First-principles data

Calculations on a MgNiO3(001) slab (space group Pnma) (7.3 Å thick film) with HSE06 yield a calculated direct gap Eg,dir of 1.279 eV. Calculations on LaCo2 (space group P6/mmm) with r2SCAN (remark: doubtful) yield a V/N of 19.7 A^3/atom. Calculations on a Nb2WCrC2(110) slab (space group P4mm) (8.9 Å thick film) with HISS yield a calculated energy band gap of 0.00 eV. Calculations on MgGa2Al2 (space group I4/mmm) with HSE06 (remark: doubtful: it includes the strain energy of another functional's geometry) yield a formation energy per atom of -0.04 eV per atom. Calculations on WPt3 (space group Pmmn) with r2SCAN yield a formation energy per atom of -0.29 eV per atom. Calculations on Ru substituting for S (3-fold site) in Sb2AsS2 (space group C2/m) (1 in 12) with HSE06 yield a calculated largest energy gap near the Fermi level of 0.528 eV and a calculated E_LUMO − E_HOMO of 0.528 eV. With r2SCAN+D3(BJ), we obtain for Na2UI6 (space group R-3) (remark: doubtful: the run may have ended in a false, metastable or unconverged electronic or spin state) a highest spin magnetic moment among all atomic sites of 2.133 μB. Calculations on a SnZrS3(010) slab (space group Pnma) (5.5 Å thick film) with HISS yield an E_vac − E_VBM of 6.61 eV. With r2SCAN+rVV10, we obtain for Ti2VAu (space group P42/mmc) a density of electronic states g(E) within roughly 0.4 eV on either side of the Fermi level of 0.953 states/eV per atom. Calculations on sodium nitride (space group Pm-3m) with MACE-MPA-0 (machine-learned potential) yield a V/N of 26.9 A^3/atom. When Na3N (Pm-3m) is measured, the volume is 26.37 Å³/atom (293 K, diffraction). With PET-OMat-S (machine-learned potential), we obtain for Al-site Sn (SnAl) (14-fold site) in LuMn4Al8 (space group C2/m) (1 out of 16) a substitutional energy of 0.72 eV. With HSE06, we obtain for a NbPt3Al2(101) slab (space group P4/mmm) (8.2 Å thick film) a calculated energy band gap of 0.00 eV. With HSE06, we obtain for a Pt2CuZn(100) slab (space group I4/mmm) (5.9 Å thick film) a work function φ of 4.98 eV. With HSE06, we obtain for a Sc4NS(010) slab (space group C2/m) (5.0 Å thick film) (remark: doubtful: it includes the strain energy of another functional's geometry) a surface energy of 1.54 J/m^2. With mBEEF, we obtain for a Ni4Si(110) slab (space group I4/m) (7.7 Å thick film) (remark: doubtful: it includes the strain energy of another functional's geometry) a surface energy of 2.45 J/m^2. Calculations on a neutral S-site vacancy (VS) (next to 1 Sn and 2 Ta) in a sheet of TiSn2TaS8 (36-atom host supercell) with r2SCAN yield a density of electronic states g(E) within roughly 0.4 eV on either side of the Fermi level of 0.270 states/eV per atom. With r2SCAN+rVV10, we obtain for Ni-site Fe (FeNi) (site 1 of 4) in CoPdNi4 (space group Cm) (1 out of 24) a density of electronic states g(E) within roughly 0.4 eV on either side of the Fermi level of 0.994 states/eV per atom, a spin polarisation near the Fermi level of -71.53 %, a net spin magnetization integrated over the cell of 33.21 μB and a highest spin magnetic moment among all atomic sites of 3.199 μB. Calculations on the (110) surface of RuCuAl2 (space group Fm-3m) (6.3 Å film) with r2SCAN+SOC yield a calculated energy band gap of 0.00 eV. Calculations on La2YSbP (space group Pmc21) with MN15-L yield a calculated energy band gap of 0.00 eV. With SCAN+rVV10, we obtain for a rocksalt americium phosphide(001) slab (11.3 Å thick film) a work function φ of 3.80 eV. Calculations on the (110) surface of HfTiNbSi6 (space group Imm2) (4.6 Å film) with r2SCAN (remark: doubtful) yield a density of electronic states g(E) within roughly 0.2 eV on either side of the Fermi level of 0.437 states/eV per atom. With r2SCAN+SOC, we obtain for Pb-site Ge (GePb) (site 4 of 4) in Pb4SnS3Se2 (space group Imm2) (1 out of 12) (remark: doubtful: it includes the strain energy of another functional's geometry) a substitutional energy of 0.92 eV. With HSE06, we obtain for a Zr2Ti2VN5(110) slab (space group I4mm) (6.5 Å thick film) a work function φ of 2.37 eV. Calculations on Au3InBiSb (space group Amm2) with HSE06 (remark: doubtful: it includes the strain energy of another functional's geometry) yield a formation energy per atom of -0.10 eV per atom.